Computed values

* triclinic TaMo3 in P-1, Mo-site Nb (Nb_{Mo}) (site 3 of 4), 1 in 24: DFT (PBEsol) electronic DOS in a window of about ±0.4 eV centered on the Fermi energy 0.501 states/eV per atom
* (11-20)-oriented trigonal RbTlZn2Sb2 surface in P-3m1, 6.8 Å film: HSE06 hybrid DFT calculated lowest direct bandgap 0.954 eV
* cubic Nb12SeS3 in Fm-3: GFN1-xTB (tight binding) electronic DOS in a window of about ±0.4 eV centered on the Fermi energy 2.432 states/eV per atom
* (11-20)-oriented rhombohedral CoNiCu4 surface in R-3m, 3.8 Å film: DFT (PBEsol) WF 4.76 eV
* orthorhombic GaSF in Pnnm, 2D form, 2 layers: rVV10 electron effective mass m* 0.31 mₑ
* chalcopyrite CdSiAs2 in I-42d, Ru substituting for Si, 1 in 8: HSE06 hybrid DFT calculated maximum gap around the Fermi energy 0.979 eV, calculated energy gap between occupied and unoccupied states 0.979 eV [measured: undoped CdSiAs2 (chalcopyrite, I-42d): band gap = 1.55 eV]
* monoclinic In2GaAl4P7 in Cm: r2SCAN meta-GGA a-axis length 17.21 angstrom, lattice parameter b 3.952 angstrom, lattice constant c 9.694 angstrom
* (11-20)-oriented trigonal Hf3ZrBi2As2 surface in P3m1, 3.9 Å film: HSE06 hybrid DFT calculated band gap 0.00 eV
* monoclinic Sb4As2TeS3 in Cm: HSE06+D3(BJ) calculated band gap 0.57 eV
* SnO2 in Pnma, (001) surface, 16.9 Å film: r2SCAN meta-GGA calculated band gap 2.01 eV [measured: bulk SnO2 (P42/mnm): band gap = 3.6 eV (300 K, optical)]
* monoclinic In4AlGaTe2Se4 in Cm: rev-vdW-DF2 mean atomic volume 30.3 Å³ per atom
* gamma-titanium aluminide in P4/mmm, Al-site Mn (Mn_{Al}), 1 in 16: r2SCAN meta-GGA energy of substitution 1.21 eV
* Nb2CSSe in P3m1, Si substituting for C, 1 in 7: rVV10 electronic DOS in a window of about ±0.4 eV centered on the Fermi energy 0.314 states/eV per atom
* YB6 in Pm-3m, Nb substituting for Y, 1 in 8: r2SCAN meta-GGA (remark: doubtful) electronic DOS in a window of about ±0.4 eV centered on the Fermi energy 0.132 states/eV per atom
* 2H-YCuO2, O-site Br (Br_{O}), 1 in 16: vdW-DF2 (remark: doubtful: it includes the strain energy of another functional's geometry) energy of substitution 4.72 eV
* (100)-oriented tetragonal ZrPd2Al5 surface in I4/mmm, 6.1 Å film: optB88-vdW (remark: doubtful) electronic DOS in a window of about ±0.2 eV centered on the Fermi energy 0.524 states/eV per atom
* (110)-oriented tetragonal Ta2Nb5 surface in I4/mmm, 11.6 Å film: N12 (remark: doubtful: it includes the strain energy of another functional's geometry) specific surface energy 2.47 J m-2
* imiterite (Ag2HgS2) in P21/c, (010) surface, 11.8 Å film: HSEsol ionization potential 6.04 eV
* (11-20)-oriented trigonal AcScTeO6 surface in P312, 5.4 Å film: EV93 EA 3.44 eV
* (110)-oriented Heusler ScAu2Al surface, 4.6 Å film: MS-B86bl (remark: doubtful) electronic DOS in a window of about ±0.2 eV centered on the Fermi energy 0.505 states/eV per atom
* NiAs-type titanium monoselenide, Ti-site Ir (Ir_{Ti}), 1 in 18: MS1 (remark: doubtful: the cells may differ in a second way, such as a distortion that only some of them made, so their differences needn't come from the stated change) electronic DOS in a window of about ±0.4 eV centered on the Fermi energy 0.688 states/eV per atom
* Fe3Pt2, (001) film, about 9 Å thick ({100} on the underlying cubic axes), with Co for the outermost Fe: MVS magnetic moment per atom 1.64 μB/atom
* MnSbSe2Br in Pnma, (001) surface, 12.7 Å film: DFT (PBEsol) (remark: not the ground state) EA 4.26 eV
* monoclinic MgPb6S7 in C2/m: MACE-MPA-0 (machine-learned potential) heat of formation -0.63 eV per atom
* LaYAu2Ge2 in Imm2: r²SCAN+SOC electronic DOS in a window of about ±0.4 eV centered on the Fermi energy 0.393 states/eV per atom
* In4AlN5 in I-4m2, C substituting for N (site 3 of 3), 1 in 25: r2SCAN meta-GGA a-axis length 3.436 angstrom, lattice constant c 24.57 angstrom, mean dopant-site bond length (CN = 4) 2.115 angstrom, change in cell volume per atom 0.582 %
* trigonal Hf2TiSe6 in P-31m: rVV10 GH 22.66 GPa, VRH Young's modulus 56.23 GPa, C11 108.7 GPa, C12 24.73 GPa, C13 12.97 GPa, C33 42.83 GPa
* Mg2Cd2S3Se in R3m, neutral Se vacancy, 32-atom cell: DFT (PBEsol) calculated maximum gap around the Fermi energy 1.282 eV, calculated energy gap between occupied and unoccupied states 1.282 eV
* M'-lutetium tantalate in P2/c, Lu-site Mo (Mo_{Lu}), 1 in 4: DFT (PBEsol) calculated maximum gap around the Fermi energy 2.346 eV, calculated energy gap between occupied and unoccupied states 1.114 eV
* CdHgZn2S4 in P-42m: r2SCAN meta-GGA a-axis length 5.598 angstrom, lattice constant c 5.733 angstrom
* monoclinic indium tantalate, Ta-site Ge (Ge_{Ta}), 1 in 4: RS-DDH calculated maximum gap around the Fermi energy 3.685 eV, calculated energy gap between occupied and unoccupied states 1.189 eV, net spin magnetic moment per cell 1 μB, maximum local spin moment 0.398 μB
* monoclinic CdZnGeO4 in Cm, O-site N (N_{O}) (site 4 of 8), 12.5% N: r²SCAN+rVV10 net spin magnetic moment per cell 1 μB, maximum local spin moment 0.561 μB